First-principles data

- monoclinic Pd₄Os₂Ru in C2/m, no. 12: HSE06 hybrid DFT theoretical energy gap 0.0 eV
- orthorhombic Cu₂CoTi in Fmmm, no. 69: HSE06 hybrid DFT theoretical energy gap 0.0 eV
- NiAu6Cu5 in Immm, (001) surface, 6.0 Å film: HSE06 hybrid DFT theoretical energy gap 0.0 eV
- tetragonal AlCu₂LaMg (100) surface in I4̄m2, no. 119, 8.3 Å thick film: HSE06 hybrid DFT theoretical energy gap 0.0 eV
- trigonal ZrLaSbO₆ in P312, no. 149: HSE06 hybrid DFT theoretical energy gap 5.1 eV
- monoclinic ordered HfS₀.₅Se₁.₅ in P2₁/m, no. 11, two-dimensional crystal, N = 2 layers: DFT-LDA theoretical energy gap 0.6 eV; vs measured: bulk HfS0.5Se1.5 (alloy, P-3m1): band gap = 1.35 eV (300 K, optical absorption edge)
- tetragonal V₅Se₄ (110) surface in I4/m, no. 87, 13.0 Å thick film: HSE06 hybrid DFT theoretical energy gap 0.0 eV
- tetragonal ZnRu₂Y₃ (110) surface in P4/mmm, no. 123, 9.6 Å thick film: r²SCAN+SOC theoretical energy gap 0.0 eV